Simulation summary

1. Ba₃Ga₃PaGe₂O₁₄ [P321]: HSE06 hybrid DFT computed Eg 5.22 eV
2. zinc sulfide [Pa3̄]: HSE06 hybrid DFT computed Eg 2.35 eV [measured: ZnS (sphalerite, F-43m): band gap = 3.6 eV]
3. Hf₂Ta₃CuC₄N₂ [R3̄m]: r2SCAN meta-GGA computed Eg 0.00 eV
4. Pt4Cu3 [P63/mmc]: r2SCAN meta-GGA computed Eg 0.00 eV
5. K₃SbO₃ [P2₁3]: HSE06 hybrid DFT computed Eg 4.48 eV
6. Hg4CdTe5 [P21]: r2SCAN+rVV10 computed Eg 0.53 eV [measured: Hg4CdTe5 (alloy, F-43m): band gap = 0.15 eV (295 K, standard empirical value)]
7. GdSnTaO₆ [P2₁/c]: HSE06 hybrid DFT computed Eg 4.65 eV
8. ordered In₀.₄Al₀.₆As [Pmn2₁]: G0W0 with spin-orbit coupling computed Eg 1.39 eV
9. BaRh5Sb3 [Cmcm]: r2SCAN+rVV10 computed Eg 0.00 eV
10. La₃O₄(NO₃) [Cmmm]: HSE06 hybrid DFT computed Eg 3.40 eV
11. Mo₃SiB₂ [I4̄m2], no spin: r2SCAN meta-GGA computed Eg 0.00 eV
12. wurtzite BeTe [P63mc]: r2SCANh computed Eg 3.04 eV [measured: BeTe (zinc blende, F-43m): band gap = 2.8 eV (300 K, indirect, optical reflection)]